First-principles data

Formula, Symmetry, Case, Functional, Remark, Result, experiment
orthorhombic Hf₂Ti₅N₇, "Immm, No. 71", ε_biax = -1.2% in the (001) plane, DFT (PBEsol), -, lattice constant a 3.005 Å; lattice constant b 4.261 Å; lattice constant c 21.41 Å; density 8.412 g/cm³; mean distance to the nearest neighbour 2.109 Å; shortest distance from Hf to its first shell of neighbours 2.130 Å, -
monoclinic Zr₄SSe₆Te, "Pm, No. 6", -, PBE+D3(BJ), -, density of states within about 0.4 eV of the Fermi level 0.368 states/eV per atom, -
monoclinic Co₁₀Pd₅Ni, "Pm, No. 6", uniaxially strained by +2% along [001], EAM (force field), -, volume 12.5 Å³/atom, -
PdPtMn2, F-43m, -, DFT (PBEsol), not the ground state, volume 14.3 Å³/atom, -
AuInSn2, P-3m1, -, DFT (PBE), -, bulk modulus 39 GPa, -
rhombohedral LiPF₆, "R3̄, No. 148", ε_biax = +2% in the (0001) plane, PBE+D4, -, theoretical smallest direct gap 7.642 eV, -
2H-NbSe₂, -, ε_biax = +1% in the (0001) plane, GFN1-xTB (tight binding), doubtful: it relaxed to a cell whose proportions differ from the given one's by over 8%, volume 17.7 Å³/atom, unstrained NbSe2 (P63/mmc): volume = 21.44 Å³/atom (diffraction)
hexagonal CdS, "P6₃mc, No. 186", "uniaxial strain ∥ [0001]: +1.5%, transverse dimensions constant", DFT (PBEsol), -, theoretical smallest direct gap 0.966 eV, "unstrained CdS (zincblende, F-43m): band gap = 2.4 eV (300 K, direct)"
tetragonal PdNiSi₂, "P4mm, No. 99", under an applied pressure of 4.5 GPa, PET-MAD-S 1.6 (machine-learned potential), without LO-TO splitting, highest zone-center phonon frequency 411 cm-1, -
cubic RuSi, "F4̄3m, No. 216", -, PBEsol0, -, theoretical band gap 1.33 eV, RuSi (P213): band gap = 0.26 eV (electrical transport)
orthorhombic PtNi₂Al₃, "Fmm2, No. 42", uniaxially strained by +2.4% along [100], EAM (force field), -, "energy relative to the unstrained cell 2.770 meV/atom; uniaxial stress, positive in tension 2.423 GPa", -
Zr3TiC4, Pm-3m, -, PET-OMat-S (machine-learned potential), -, formation energy -0.84 eV/atom, -